{"formula": "YNbO4", "sg": "P-4m2", "case": "under an applied pressure of 6 GPa", "experimental value": "YNbO4 (monoclinic fergusonite, C2/c) at ambient pressure: band gap = 4.55 eV (powder, UV-vis diffuse reflectance)", "xc": "HSE03", "calculated Eg [eV]": 2.82}
{"formula": "WSSe", "sg": "P-6m2", "experimental value": "WSSe (P3m1): optical gap = 1.9 eV (film, 1 layer, 0 K, photoluminescence)", "xc": "DFT-LDA", "calculated Eg [eV]": 0.81}
{"formula": "CdZn2O3", "sg": "I-4m2", "case": "(001) plane strained biaxially by +1.5%, remaining dimensions unchanged", "xc": "HSE06@PBE", "calculated Eg [eV]": 1.70}
{"formula": "TlAlSe2", "sg": "I4/mcm", "case": "on the lattice of TlGaSe2", "xc": "HSE", "calculated Eg [eV]": 0.81}
{"formula": "BaGeO3", "sg": "P63/mmc", "xc": "HSE06@PBE", "calculated Eg [eV]": 5.51}
{"formula": "WN2", "sg": "Fd-3m", "case": "uniaxial strain ∥ [001]: +4.5%", "xc": "GW (G₀W₀@PBE)", "calculated Eg [eV]": 0.74}
{"formula": "In4Te2SeS", "sg": "P3m1", "xc": "PBE+D3(BJ)", "remark": "doubtful: the gap is so narrow that the bands may be crossed or inverted", "calculated Eg [eV]": 0.09}
{"formula": "ScInGa2O6", "sg": "P-3m1", "case": "-3% biaxial strain in the (10-10) plane", "xc": "HSE", "calculated Eg [eV]": 3.96}
{"formula": "VNbO4", "sg": "Pbcn", "xc": "GGA-PBEsol", "calculated Eg [eV]": 0.00}
{"formula": "TaNbVN3", "sg": "P-6m2", "case": "P-6m2-ordered, unlike-pair fraction 0%", "xc": "DFT-LDA", "calculated Eg [eV]": 0.00}
{"formula": "Ce2TeS", "sg": "P4/mmm", "case": "+0.5% biaxial strain in the (100) plane", "xc": "GGA-PBEsol", "calculated Eg [eV]": 0.00}
{"formula": "h-TiAl2", "case": "uniaxial strain ∥ [100]: +1.2%", "xc": "r2SCAN+rVV10", "calculated Eg [eV]": 0.00}
{"formula": "Ga3AlP3As", "sg": "Cm", "case": "+3% strain along [010], no Poisson relaxation", "xc": "HSE06@PBE", "calculated Eg [eV]": 1.98}
{"formula": "KLiBi2O6", "sg": "R32", "case": "uniaxial strain ∥ [1-100]: -3%", "xc": "HSE06@PBE", "calculated Eg [eV]": 0.83}
{"formula": "ordered Zr0.25Hf0.75N", "sg": "R-3m", "xc": "SCAN", "calculated Eg [eV]": 0.00}
{"formula": "FeSi-type RuSi", "experimental value": "band gap = 0.26 eV (electrical transport)", "xc": "GGA-PBE", "calculated Eg [eV]": 0.22}
{"formula": "HfZrBr4Cl4", "sg": "P2", "case": "uniaxial strain ∥ [100]: +1.5%", "xc": "rSCAN", "calculated Eg [eV]": 3.19}
{"formula": "Ge3Si2C7", "sg": "Cm", "case": "(100) plane strained biaxially by -1.2%", "xc": "GFN1-xTB (tight binding)", "calculated Eg [eV]": 0.00}
{"formula": "VO2", "sg": "Pnnm", "case": "on the lattice of MnO2", "experimental value": "unstrained VO2 (P21/c): band gap = 0.6 eV (298 K)", "xc": "GGA-PBE", "calculated Eg [eV]": 0.00}
{"formula": "HfZrGe2O8", "sg": "C222", "xc": "GGA-PBE", "calculated Eg [eV]": 2.79}
{"formula": "RuPtPdNi", "sg": "Pmmm", "xc": "DFT-LDA", "calculated Eg [eV]": 0.00}
{"formula": "ordered Ge0.25Si0.75O2", "sg": "C2/m", "case": "(100) plane strained biaxially by -1.5%", "xc": "GGA-PBEsol", "calculated Eg [eV]": 4.16}
{"formula": "In3Ga2P3As2", "sg": "Imm2", "xc": "r²SCAN", "calculated Eg [eV]": 0.80}
{"formula": "AlBN2", "sg": "P-6m2", "xc": "rev-vdW-DF2", "calculated Eg [eV]": 1.79}
{"formula": "ordered InP0.5As0.5", "sg": "Pm", "xc": "TPSS", "calculated Eg [eV]": 0.29}
{"formula": "In2GaAlP4", "sg": "I-4", "case": "(100) plane strained biaxially by +2%, remaining dimensions unchanged", "experimental value": "unstrained Al0.25Ga0.25In0.5P (alloy, F-43m): band gap = 2.25 eV (disordered alloy, at direct-indirect crossover composition)", "xc": "PBE0@PBE", "calculated Eg [eV]": 2.59}
{"formula": "GeSb2Te4", "case": "free-standing 2D crystal, uniaxially strained by -1% along a shortest lattice vector", "xc": "GLLB-SC", "calculated Eg [eV]": 1.36}
{"formula": "AgAuS", "sg": "Cmcm", "case": "(001) plane strained biaxially by -0.75%", "xc": "PBE0@PBE", "calculated Eg [eV]": 1.82}
{"formula": "Be2YN2Cl", "sg": "P-6m2", "xc": "HSE", "calculated Eg [eV]": 2.13}
{"formula": "PtS2", "case": "free-standing 2D crystal", "xc": "GFN1-xTB (tight binding)", "calculated Eg [eV]": 1.50}
{"formula": "ZnFeCr4S8", "sg": "F-43m", "xc": "GGA-PBE", "remark": "not the ground state", "calculated Eg [eV]": 0.00}
{"formula": "CaSnO3", "sg": "R-3", "case": "+1% uniaxial strain along [0001], other dimensions held", "experimental value": "unstrained CaSnO3 (R-3): band gap = 4.4 eV (powder, optical absorption)", "xc": "HSE06@PBE", "calculated Eg [eV]": 4.69}